Simulation summary

Within PBEsol, ZnSiN2 (R-3m, no. 166) (at 8 GPa) (remark: doubtful) is found to have a c-axis component of the lattice thermal conductivity tensor at room temperature of 8.536 W/mK. Within PBEsol, Al3P2N (P-4m2, no. 115) (remark: doubtful) is found to have a c-axis component of the lattice thermal conductivity tensor at room temperature of 16.11 W/mK. BeHgSi2P4 (I-4, no. 82) was studied in r²SCAN (remark: doubtful), where its c-axis component of the lattice thermal conductivity tensor at room temperature equals 14.39 W/mK. MgZnSeTe (R3m) was studied in PBEsol (remark: doubtful), where its c-axis component of the lattice thermal conductivity tensor at room temperature equals 8.821 W/mK. Cd3S2Te (P3m1) was studied in PBEsol (remark: doubtful), where its c-axis component of the lattice thermal conductivity tensor at room temperature equals 3.917 W/mK. Within r²SCAN, In5P3As2 (R3m, no. 160) (remark: doubtful) is found to have a c-axis component of the lattice thermal conductivity tensor at room temperature of 25.30 W/mK. AlB2N3 (P3m1) (at 2.5 GPa) was studied in r²SCAN (remark: doubtful: two programs disagree under PBEsol), where its c-axis component of the lattice thermal conductivity tensor at room temperature equals 92.32 W/mK. As measured, unstrained Mg3Sb2 (P-3m1) has a thermal conductivity of 1.4 W/(m K) (300 K). alpha-Mg3Sb2 (under uniaxial strain of +1.5% in the [0001] direction) was studied in r²SCAN (remark: doubtful), where its c-axis component of the lattice thermal conductivity tensor at room temperature equals 1.381 W/mK. Within PBEsol, CuTl3As2Se2 (P-4m2, no. 115) (remark: doubtful) is found to have a c-axis component of the lattice thermal conductivity tensor at room temperature of 2.645 W/mK. Experimentally, BaO (Fm-3m) has a thermal conductivity of 3 W/(m K) (300 K, experimental value quoted from Landolt-Börnstein). Within r²SCAN, NiAs-type BaO (P63/mmc) (remark: doubtful: two programs disagree under PBEsol) is found to have a c-axis component of the lattice thermal conductivity tensor at room temperature of 5.265 W/mK. 1T-HfS2 was studied in rVV10 (remark: doubtful: two programs disagree under rVV10), where its c-axis component of the lattice thermal conductivity tensor at room temperature equals 2.810 W/mK. In the lab, Al0.5Ga0.5As (alloy, F-43m) at ambient pressure shows a thermal conductivity of 11 W/(m K) (alloy). CuAu-ordered GaAlAs2 (at 8 GPa) was studied in r²SCAN (remark: doubtful: two programs disagree under PBEsol), where its c-axis component of the lattice thermal conductivity tensor at room temperature equals 47.51 W/mK. Mg3CdZn2S6 (P3m1, no. 156) was studied in r²SCAN (remark: doubtful), where its c-axis component of the lattice thermal conductivity tensor at room temperature equals 4.829 W/mK. InAl5Sb6 (P3m1) was studied in PBEsol (remark: doubtful), where its c-axis component of the lattice thermal conductivity tensor at room temperature equals 8.586 W/mK. Within PBEsol, MgCd2ZnS4 (P3m1, no. 156) (remark: doubtful) is found to have a c-axis component of the lattice thermal conductivity tensor at room temperature of 5.932 W/mK. Within PBEsol, GaAl2N3 (P4/nmm, no. 129) (under biaxial strain of +2.4% in the (110) plane) (remark: doubtful: two programs disagree under PBEsol) is found to have a c-axis component of the lattice thermal conductivity tensor at room temperature of 8.209 W/mK. Within PBEsol, ZnSiO3 (R32, no. 155) (remark: doubtful) is found to have a c-axis component of the lattice thermal conductivity tensor at room temperature of 7.771 W/mK. Be3Cd3S5Se (P3m1, no. 156) was studied in PBEsol (remark: doubtful), where its c-axis component of the lattice thermal conductivity tensor at room temperature equals 2.057 W/mK. Within r²SCAN, Ga3BN2P2 (P-4m2, no. 115) (remark: doubtful) is found to have a c-axis component of the lattice thermal conductivity tensor at room temperature of 46.93 W/mK. Experiment gives unstrained GaS (P63/mmc) a thermal conductivity of 10 W/(m K) (single crystal, in the basal plane, 295 K, steady-state heat flow). GaS (R-3m, no. 166) (under uniaxial strain of -1.5% in the [0001] direction) was studied in rev-vdW-DF2 (remark: doubtful: two programs disagree under rev-vdW-DF2), where its c-axis component of the lattice thermal conductivity tensor at room temperature equals 3.330 W/mK. Within r²SCAN, Al2CO (R-3m, no. 166) (at 6 GPa) (remark: doubtful) is found to have a c-axis component of the lattice thermal conductivity tensor at room temperature of 19.15 W/mK. CdAl4P4Se (R3m, no. 160) was studied in PBEsol (remark: doubtful), where its c-axis component of the lattice thermal conductivity tensor at room temperature equals 4.069 W/mK. PbMgSSe (R3m, no. 160) was studied in r²SCAN (remark: doubtful), where its c-axis component of the lattice thermal conductivity tensor at room temperature equals 1.426 W/mK. InGa3P2As2 (R3m, no. 160) was studied in r²SCAN (remark: doubtful), where its c-axis component of the lattice thermal conductivity tensor at room temperature equals 14.92 W/mK.